First-principles data

HSE06 run on ScCo2Sn (Fm-3m) finished: net magnetization = 0.6 μ_B/atom; vs lab value: saturation moment per atom 0.255 μB (at 4.2 or 5 K)
HSE06 run on MgCoC4N4Se4 (I-4, #82) finished: net magnetization = 0.2 μ_B/atom
r2SCAN run on BeMnTe2 (I-42d, #122), lattice parameters set to BeZnTe2 values finished: net magnetization = 1.3 μ_B/atom
LDA run on TiV2NbO8 (P2/m, #10), at a pressure of 2.5 GPa finished: net magnetization = 0.2 μ_B/atom
r2SCAN run on Fe3Pt2Pd (P4/mmm, #123), up-up-down spin configuration finished: net magnetization = 0.6 μ_B/atom
r2SCAN run on MnRhCoGe (F-43m, #216), ε_[111] = -1%, uniaxial finished: net magnetization = 1.3 μ_B/atom; vs lab value: MnRhCoGe (LiMgPdSn-type (Y-type) cubic Heusler, F-43m): saturation moment per atom 1.225 μB (5 K, vibrating sample magnetometry up to 50 kOe)
MS0 run on TiMnPdCd (Pmmm), +1.5% biaxial strain in the (010) plane, other dimensions held (remark: doubtful) finished: net magnetization = 0.4 μ_B/atom
r2SCAN run on VZnGa (P63/mmc), at 3 GPa finished: net magnetization = 0.5 μ_B/atom